Simulation summary

[r2SCAN] La2AlSi2 (Immm): formation energy per atom = -0.69 eV per atom
[r2SCAN+rVV10+SOC] α-MoB, biaxial ε_∥ = -0.8%, (100) plane: cell volume per atom = 10.1 Å³ per atom [measured: unstrained MoB (I41/amd): volume 10.23 Å³/atom (diffraction)]
[r2SCAN] SrNiSi2 (C2/m): DOS near E_F (about ±0.4 eV) = 0.341 states/eV per atom
[PBEsol] 33R-SiC (R3m), +3% biaxial strain in the (0001) plane, other dimensions held (remark: without LO-TO splitting): ω_max(Γ) = 907 cm^-1 [measured: unstrained SiC (3-layer polytype, F-43m): highest zone-centre phonon 795 cm⁻¹ (Raman)]
[r2SCAN] InGa2N2Sb (Imm2): calculated E_g = 0.00 eV
[PET-MAD-S 1.6 (machine-learned potential)] ZrTiO4 (C2), -1.5% biaxial strain in the (001) plane: cell volume per atom = 12.8 Å³ per atom
[DD-RSH-CAM] SbO2 (C2/c), at the lattice parameters of BiO2: calculated E_g = 3.54 eV [measured: unstrained SbO2 (phase not stated): optical gap 2.95 eV (UV spectroscopy)]
[HSE12] rock-salt CdSe, biaxial ε_∥ = -1%, (001) plane (remark: doubtful): calculated direct gap E_g,dir = 2.131 eV [measured: unstrained CdSe (hexagonal, P63mc): band gap 1.75 eV]
[HSEsol] Zn3Cd2In2S8 (F222): cell volume per atom = 22.6 Å³ per atom
[PBEsol] Pd3CuGa2 (P4/mmm): ρλ product along [001] = 18.70 10⁻¹⁶ Ω m²
[r2SCAN+rVV10] Tl4ICl3 (Cm): formation energy per atom = -1.10 eV per atom
[r2SCAN] GeSi3 (I-42d), uniaxial [100] strain of -1.5%: elastic strain energy = 1.857 meV/atom, σ (uniaxial, tension positive) = -1.892 GPa
[HSE06] Pb2HgZnTe4 (Pmm2) (remark: without LO-TO splitting): ω_max(Γ) = 148 cm^-1
[r2SCAN] Mg5ZnS2Se2Te2 (P1): hole conductivity effective mass (directional harmonic mean) = 0.689 mₑ, maximum phonon frequency at Γ (simulation cell) = 336.7 cm^-1, E_mix (ref. Zn3SSeTe and Mg3SSeTe, both Cm) = 15.76 meV/atom
[HSE12s] Ir3PtAl4 (Pmmm): cell volume per atom = 13.5 Å³ per atom
[MACE-MPA-0 (machine-learned potential)] Ba2Cu2HfSe4S (Cm): arithmetic mean of the Voigt and Reuss shear moduli = 21.95 GPa, Hill Young's modulus E_H = 56.61 GPa, maximum phonon frequency at Γ (simulation cell) = 268.4 cm^-1, E_mix (ref. Ba2Cu2HfS5 and Ba2Cu2HfSe5, both C2/m) = 4.540 meV/atom, Poisson's ratio (Hill) = 0.290, longitudinal wave speed c_L in a polycrystal = 3.490 km/s
[AM05] Rb2CdZnF6 (Fm-3m): CBM effective mass = 0.43 mₑ
[r2SCAN] Zn2Ga2Sn2Sb5As (C2): average nearest-neighbor distance at the 4-coordinate As site = 2.621 angstrom
[PET-OMat-S (machine-learned potential)] PbSiC (Imm2): lowest ω_opt(Γ) (< 0 if imaginary) = 57.20 cm^-1
[HSE06] TiNb2Si2C5 (P3m1): cell volume per atom = 12.3 Å³ per atom
[rVV10] Sn2PtS3Se3 (P3m1): formation energy per atom = -0.38 eV per atom
[PET-OMAD-S (machine-learned potential)] ScHfN (P3m1): cell volume per atom = 15.2 Å³ per atom
[r2SCAN] LaScO3 (R-3): cell volume per atom = 14.4 Å³ per atom [measured: LaScO3 (Pnma): volume 13.31 Å³/atom (diffraction)]
[PBEsol] In2Al5As4P3 (R3m): stiffness matrix element C13 = 39.45 GPa, stiffness matrix element C33 = 140.0 GPa, stiffness matrix element C44 = 32.91 GPa, Poisson's ratio (Hill) = 0.278, Vickers hardness (empirical model) = 5.675 GPa, longitudinal wave speed c_L in a polycrystal = 5.618 km/s